DFT results

Task: estimate the LAK result for a sheet of HfS₄Sn.
Answer: E_vac − E_VBM 7.1 eV

Task: estimate the DFT (r2SCAN) result for a neutral Te vacancy in a sheet of gallium germanium telluride (GaGeTe) (calculated in a cell of 24 atoms) (remark: doubtful).
Answer: E_vac − E_VBM 4.9 eV

Task: estimate the SCAN result for the AsGaPTl (112̄0) surface (R3m, rhombohedral) (6.2 Å thin film).
Answer: E_vac − E_VBM 5.2 eV

Task: estimate the HSE06@PBE result for the orthorhombic strontium hydride (001) surface (18.0 Å thin film).
Answer: E_vac − E_VBM 5.0 eV

Q: What does DFT-PBE give for a sheet of ScSbSeTe2 (R3m) (1 layer) (remark: doubtful)?
A: The E_vac − E_VBM is 5.7 eV.

Q: What does DFT (LDA) give for a sheet of ordered WTe₁.₅S₀.₅?
A: The E_vac − E_VBM is 5.0 eV.

Q: What does r2SCAN+SOC give for the ordered Sc₀.₅In₀.₅N (110) surface (P4/mmm, tetragonal) (4.6 Å thin film)?
A: The E_vac − E_VBM is 3.9 eV.

Task: estimate the DFT-PBE result for the Cd₂P₂Sr (0001) surface (P3̄m1, trigonal) (22.0 Å thin film).
Answer: E_vac − E_VBM 4.2 eV

Q: What does DFT (LDA) give for a sheet of 4H-tin disulfide (2-layer slab)?
A: The E_vac − E_VBM is 6.9 eV.
As measured, SnS2 (P-3m1) has an ionisation energy of 6.54 eV.

Q: What does HSE06@PBE give for a sheet of Ga₃InS₂Se₂ (Pm, monoclinic) (2-layer slab)?
A: The E_vac − E_VBM is 6.1 eV.

Q: What does DFT-PBEsol give for the KLi₂PS₄ (100) surface (I4̄2m, tetragonal) (6.5 Å thin film)?
A: The E_vac − E_VBM is 5.5 eV.

Q: What does DFT-PBE give for the double perovskite La₂MgO₆Ti (010) surface (8.5 Å thin film)?
A: The E_vac − E_VBM is 5.7 eV.

Task: estimate the DFT-PBE result for the (11-20) surface of AgGaO2 (P3m1) (9.3 Å film) (remark: doubtful: the cells may differ in a second way, such as a distortion that only some of them made, so their differences needn't come from the stated change).
Answer: E_vac − E_VBM 6.1 eV

Task: estimate the optB88-vdW result for the ordered InBr₀.₅I₀.₅ (110) surface (Amm2, orthorhombic) (9.8 Å thin film).
Answer: E_vac − E_VBM 5.1 eV

Q: What does DFT-PBE give for the (111) surface of ceria (CeO₂) (6.2 Å thin film)?
A: The E_vac − E_VBM is 6.2 eV.
When CeO2 (Fm-3m) is measured, the ionisation energy is 7.7 eV (film, (111) face, photoelectron spectroscopy).

Task: estimate the DFT (LDA) result for a sheet of BrMoTe₄ (P1̄, triclinic) (1 ML).
Answer: E_vac − E_VBM 5.2 eV

Q: What does AM05 give for the ordered Zr₀.₅Ti₀.₅O₂ (010) surface (P2₁/m, monoclinic) (3.8 Å thin film)?
A: The E_vac − E_VBM is 7.4 eV.

Q: What does PW91 give for the O₄SnV (100) surface (Cmmm, orthorhombic) (13.0 Å thin film)?
A: The E_vac − E_VBM is 6.7 eV.

Task: estimate the DFT (r2SCAN) result for a sheet of Hf2ZrS3Se3.
Answer: E_vac − E_VBM 6.1 eV

Task: estimate the DFT-PBEsol result for the (0001) surface of InGaO3 (R-3) (9.4 Å film).
Answer: E_vac − E_VBM 6.4 eV

Q: What does DFT-PBEsol give for a sheet of In₁₂SSe₁₀Te?
A: The E_vac − E_VBM is 6.0 eV.

Q: What does DFT (LDA) give for the S₃SnSr (010) surface (Pnma, orthorhombic) (3.9 Å thin film)?
A: The E_vac − E_VBM is 6.7 eV.

Q: What does DFT (r2SCAN) give for the β-potassium bismuth sulfide (112̄0) surface (10.2 Å thin film)?
A: The E_vac − E_VBM is 4.5 eV.

Q: What does DFT-PBE give for the AlCInTe (112̄0) surface (R3m, rhombohedral) (7.2 Å thin film)?
A: The E_vac − E_VBM is 4.8 eV.